DFT results

ordered ZnSe₀.₅Te₀.₅ in R3m, no. 160; PBEsol+D3(BJ); volume: 24.2 Å³/atom
NaVW₂O₈ in P2/c, no. 13; PBE+U; volume: 12.4 Å³/atom
O3-NaVS₂ in R3̄m, no. 166; PET-OMat-S (machine-learned potential) (remark: not the ground state); volume: 18.3 Å³/atom [experiment: NaVS2 (R3m): volume 16.98 Å³/atom (diffraction)]
Li₂AsCl in P6̄m2, no. 187, under 2 GPa pressure; DFT (PBEsol); volume: 17.2 Å³/atom
Ga₂Al₃PSb₄ in R3m, no. 160; DFT (LDA); volume: 26.7 Å³/atom
L12 NbRu₃, under 2.5 GPa pressure; MACE-MPA-0 (machine-learned potential); volume: 14.9 Å³/atom
GeSi₁₃ in Cm, no. 8; DFT (PBEsol); volume: 20.2 Å³/atom
rock-salt SnS in Fm-3m; DFT (PBEsol); volume: 23.6 Å³/atom [experiment: volume 24.39 Å³/atom (diffraction)]
In2GaAlO6 in Cm; SevenNet-0 (machine-learned potential); volume: 12.3 Å³/atom
MnFeCo in P3m1, no. 156, ε_[112̄0] = +2.4%, uniaxial; MACE-MPA-0 (machine-learned potential); volume: 10.9 Å³/atom
fluorite-type CoSi₂; DFT (PBE); volume: 12.8 Å³/atom [experiment: volume 12.87 Å³/atom (diffraction)]
Mo₂Rh₃ in P3̄m1, no. 164, under 10 GPa pressure; CHGNet 0.3.0 (machine-learned potential); volume: 14.4 Å³/atom
14H-SiC, (0001) in-plane biaxial strain of +3%; Tersoff (force field); volume: 10.6 Å³/atom [experiment: unstrained SiC (P3m1): volume 10.35 Å³/atom (diffraction)]
Hg4ZnS5 in R3m; DFT (PBEsol); volume: 24.2 Å³/atom
Ta3VO8 in P2/m, -1% biaxial strain in the (001) plane; CHGNet 0.3.0 (machine-learned potential); volume: 12.1 Å³/atom
ordered CdS₀.₅Se₀.₅ in R3m, no. 160; SevenNet-l3i5 (machine-learned potential); volume: 28.0 Å³/atom
TiSi₃O₈ in Cmmm, no. 65, (100) in-plane biaxial strain of -0.8%; PET-OMAD-S (machine-learned potential); volume: 8.4 Å³/atom
SnWO₅ in Pm, no. 6, under 16 GPa pressure; MACE-MPA-0 (machine-learned potential); volume: 12.5 Å³/atom
Ba₂HfPbO₆ in P4/mmm, no. 123, under 8 GPa pressure; PET-OMAD-S (machine-learned potential); volume: 14.3 Å³/atom
HfCd₂ in Fd3̄m, no. 227; CHGNet 0.3.0 (machine-learned potential); volume: 21.1 Å³/atom
wurtzite CdS in P6₃mc, no. 186, (0001) in-plane biaxial strain of -0.8%; DFT (LDA); volume: 23.5 Å³/atom [experiment: unstrained CdS (P63mc): volume 25.12 Å³/atom (diffraction)]
HfOS in F-43m; CHGNet 0.3.0 (machine-learned potential); volume: 15.8 Å³/atom
AuO₂ in Fd3̄m, no. 227; DFT (PBE); volume: 16.7 Å³/atom
Cd₇S₆Se in R3m, no. 160; Stillinger-Weber (force field); volume: 25.2 Å³/atom
HfZrNi₂Sn₂ in R3m, no. 160, ε_[0001] = -1%, uniaxial; PET-MAD-S 1.6+D3(BJ) (machine-learned potential); volume: 18.4 Å³/atom
MgI₂ in R3̄m, no. 166; PBE+D4; volume: 33.8 Å³/atom [experiment: MgI2 (P-3m1): volume 34.18 Å³/atom (150 K, diffraction)]
ZrTiSi2 in Pmmm, at 12 GPa; optB88-vdW; volume: 15.2 Å³/atom
α-LiH₂N in I4̄, no. 82, under 2 GPa pressure; MACE-MPA-0 (machine-learned potential); volume: 7.9 Å³/atom [experiment: LiH2N (I-4) at ambient pressure: volume 8.13 Å³/atom (diffraction)]
wurtzite InN in P63mc; DFT (PBEsol); volume: 15.5 Å³/atom [experiment: volume 15.39 Å³/atom (diffraction)]
NbO2 in Fm-3m; vdW-DF2; volume: 11.1 Å³/atom [experiment: NbO2 (I41/a): volume 11.69 Å³/atom (diffraction)]
KCaCO₃F in P6̄m2, no. 187; CHGNet 0.3.0 (machine-learned potential); volume: 14.8 Å³/atom [experiment: volume 14.34 Å³/atom (295 K, diffraction)]
Y₂Sc₃In₂N₇ in R3m, no. 160, (0001) in-plane biaxial strain of -0.5%; PET-OMat-S+D3(BJ) (machine-learned potential); volume: 12.4 Å³/atom